crystal	space group	method	formation energy [eV per atom]	experiment
rhombohedral CrO₆Sc₃	No. 148	revPBE	-3.0	-
pyrite-type OsS2	Pa-3	r2SCAN+rVV10	-0.5	formation enthalpy -35 kcal/mol (298 K)
monoclinic erbium trichloride	No. 12	vdW-DF-cx	-2.4	formation enthalpy -998.7 kJ/mol (298 K)
burnt lime	-	BEEF-vdW, with its ensemble's spread	-3.0	formation enthalpy -634.92 kJ/mol (lime, 298.15 K)
c-trizirconium tetranitride	No. 220	rev-vdW-DF2	-1.7	-
alpha-tin(II) oxide	No. 129	MS2	-1.3	formation enthalpy -285.8 kJ/mol (298 K)
Ca2ZnSi2O7	P-421m	revPBE	-2.6	-
KH	Fm-3m	LDA	-0.3	formation enthalpy -58 kJ/mol (298 K, calorimetry)
LiF	Fm-3m	PET-MAD (a learned potential that was trained on r2SCAN), at its own relaxed structure and not DFT's	-3.2	formation enthalpy -612.1 kJ/mol (cubic, 298 K)
Cr7C3	Pnma	HSE06	0.3	formation enthalpy -0.1546 eV/atom (298 K, adiabatic oxygen combustion calorimetry)
monoclinic tantalum(V) chloride	No. 12	BEEF-vdW, with its ensemble's spread	-1.5	formation enthalpy -857 kJ/mol (298 K)
monoclinic lanthanum orthovanadate	No. 14	vdW-DF-cx	-3.1	-
Heusler Pd2TiSn	Fm-3m	r2SCAN+rVV10, corrected for spin-orbit coupling	-0.6	-
Ag3VO4	C2/c	PBEsol	-1.1	-
alpha-IrV	-	PBE	-0.5	-
L12 CrPt3	Pm-3m	r2SCANh	-0.3	-